formula & space group & system & theory & remark & calculated bandgap [eV] & observed \\
\hline
Hf2 S1 Se3 & Pm, #6 & - & DD-RSH-CAM+SOC & - & 1.1 & Hf2 S1 Se3 (alloy, P-3m1): band gap 1.35 eV (300 K, optical absorption edge) \\
LaLuV2O8 & I-4m2 & - & DFT (LDA) & - & 2.9 & - \\
Au2 In1 Pd1 & F$\bar{4}$3m, #216 & - & optB86b-vdW & - & 0.0 & - \\
Ti4ZrS5Se5 & P3m1 & on the lattice of Hf4ZrS5Se5 & HISS & - & 0.7 & - \\
Cl2 Ge1 I2 Pb1 & P$\bar{1}$, #2 & - & DD-PBE0 & - & 3.5 & - \\
CaB2O4 & Cccm & - & DFT (r2SCAN) & - & 6.1 & - \\
La1 O9 Ru3 Sr2 & P$\bar{3}$m1, #164 & - & hybrid DFT (HSE06) & doubtful & 0.4 & - \\
Cl3 H1 Rb4 & Cmmm, #65 & - & PBEsol+D3(BJ) & - & 3.5 & - \\
berndtite (tin(IV) sulfide) & P$\bar{3}$m1, #164 & - & HSE06+D3(BJ) & - & 2.3 & band gap 2.2 eV (298 K, direct) \\
As1 Cu3 S4 & P$\bar{4}$3m, #215 & ε$_{biax}$ = +2.4% in the (001) plane, all other strains zero & DFT (r2SCAN) & - & 0.0 & unstrained As1 Cu3 S4 (enargite, Pmn21): band gap 1.3 eV \\
Ba2 Bi1 N1 Sr1 & P4/mmm, #123 & - & optPBE-vdW & - & 0.0 & - \\
Ba4 Lu1 O10 Y3 & Cm, #8 & biaxial ε$_{∥}$ = -1%, (010) plane & DFT-PBEsol & - & 2.7 & - \\
4H-SiC & P63mc & - & MS0 & - & 2.8 & band gap 3.26 eV (4H, 300 K) \\
rock-salt BaO & Fm-3m & +0.5% biaxial strain in the (110) plane & hybrid DFT (HSE06) & - & 3.3 & unstrained BaO (rocksalt, Fm-3m): band gap 4.0 eV \\
B2 Ca1 S4 & Cccm, #66 & - & hybrid DFT (HSE06) & - & 3.3 & - \\
orthorhombic silicon disulfide & - & - & HSE06+D3 & - & 4.0 & - \\
K2PBr5 & I4mm & - & mBEEF & - & 2.8 & - \\
Ba4 Zn1 & I4/mmm, #139 & - & hybrid DFT (HSE06) & - & 0.0 & - \\
Ge5SSe2Te2 & R3m & - & hybrid DFT (HSE06) & - & 0.7 & - \\
As9 Li1 Na2 & C2/m, #12 & - & sX-LDA & - & 0.0 & - \\
Ge7C3 & Imm2 & - & hybrid DFT (HSE06) & - & 0.0 & - \\
ilmenite-type LN & R$\bar{3}$, #148 & +1.5% [1$\bar{1}$00]/[11$\bar{2}$0] shear strain & hybrid DFT (HSE06) & - & 5.6 & unstrained LiNbO3 (R3c): optical gap 3.8 eV (optical absorption) \\
Al3BAs2P2 & Fmm2 & - & HISS & - & 1.9 & - \\
SrGeAs2O8 & C2/m & - & CAM-B3LYP & - & 8.2 & - \\